Calculated properties

Crystal, Symmetry, System, Functional, Remark, Result, lab value
fluorite CdF2, -, "neutral Cu interstitial defect, 24-atom supercell, F-rich conditions", SevenNet-0 (machine-learned potential), -, formation energy 2.2 eV, -
Al4GaAs3Sb2(11-20), R3m, thickness t = 4.2 Å, r²SCAN, -, calculated smallest direct gap 2.141 eV, -
In6Te3Se2S, Cm, -, LDA, doubtful: it includes the strain energy of another functional's geometry, formation energy -0.4 eV/atom, -
Ta2Mo2S5Te3, Cm, "Cl substituting for S (site 3 of 5), 1 in 10", PBE+D3(BJ), -, lattice constant a 26.54 Å; lattice constant b 3.258 Å; lattice constant c 5.800 Å; mean distance from the doped site to its 3 nearest neighbours 2.522 Å; change in volume per atom 0.680 %, -
S, P3221, -, revPBE+D3(BJ), -, volume 22 Å³/atom, S (Fddd): volume = 25.78 Å³/atom (diffraction)
rutile TiO2, P4_2/mnm, "vanadium substitutional on Ti, on 1 of 8 sublattice sites", PBEsol, doubtful, net spin moment of the cell 1 μB, -
ε-HfH2, I4/mmm, "neutral H vacancy, 48-atom supercell", optB86b-vdW, -, density of states within about 0.4 eV of the Fermi level 0.209 states/eV per atom, -
AlInPSb, P3m1, -, PBE, -, lattice constant a 4.248 Å; lattice constant c 7.118 Å; density 4.396 g/cm³; mean distance to the nearest neighbour 2.581 Å; shortest distance between two atoms 2.532 Å, -
Hg2SeTe(110), Pmc2_1, thickness t = 3.9 Å, r2SCAN+rVV10, -, electron affinity 4.2 eV, -
GaBAl6N8, Pm, -, PBEsol+D3(BJ), -, calculated band gap 3.8 eV, -
Ti2SiGe, Cmmm, "Nb substitutional on Ti, doped with 25% niobium", PBE, -, density of states within about 0.4 eV of the Fermi level 0.610 states/eV per atom, -
VHf3Se8, -, "As substitutional on Se (next to 3 Hf) in a sheet, doped with 12.5% arsenic", PBE, doubtful: the cell isn't fully relaxed, work function 5.7 eV, -
CuPt(10-11), R-3m, thickness t = 6.9 Å, LDA, -, surface energy 2.2 J/m2, -
Zn2CdTe3(11-20), P3m1, thickness t = 6.5 Å, PBE0@PBE, -, calculated band gap 2.9 eV, -
SnSiGe2(110), I-42d, 8.4 Å thick hydrogen-passivated film, RPBE, doubtful: it includes the strain energy of another functional's geometry, surface energy relative to the bulk and H2 molecules 0.331 J/m², -
TaAgNaSbO6, R3, -, PBE, -, density 7.205 g/cm³; mean distance to the nearest neighbour 2.081 Å; mean distance from Ag to its 3 nearest neighbours 2.413 Å; mean distance from Na to its 3 nearest neighbours 2.400 Å, -
rock salt RbH, -, "neutral Cu interstitial defect, 32-atom supercell", PBEsol, -, largest shift of a host atom 0.878 Å, -
WNbSe4, P-3m1, -, GFN1-xTB (tight binding), -, density of states within about 0.4 eV of the Fermi level 0.545 states/eV per atom, -
CdCr2S4, I41/amd, "Bi substituting for Cd, 1 in 4", LDA, -, substitution energy 1.8 eV, -
ZnCdTe2(11-20), R3m, thickness t = 9.0 Å, PBEsol+D3(BJ), doubtful: it includes the strain energy of another functional's geometry, surface energy 0.5 J/m2, -
Ge4STe2Se, Pm, -, LDA, -, calculated band gap 0.7 eV, -
NaZrAl4, Pm, "In substituting for Al (site 1 of 4), 1 in 16", PBEsol, -, lattice constant a 5.127 Å; lattice constant b 2.990 Å; lattice constant c 7.756 Å; mean distance from the doped site to its 12 nearest neighbours 3.078 Å; change in volume per atom 1.782 %, -
Al2TeSe, R3m, "sheet, 3 layers", PBE+D3(BJ), doubtful, electron affinity 3.8 eV, -
AlCu, C2/m, "(100) surface, 7.6 Å film", r2SCAN+D3(BJ), doubtful: it includes the strain energy of another functional's geometry, surface energy 1.8 J/m2, -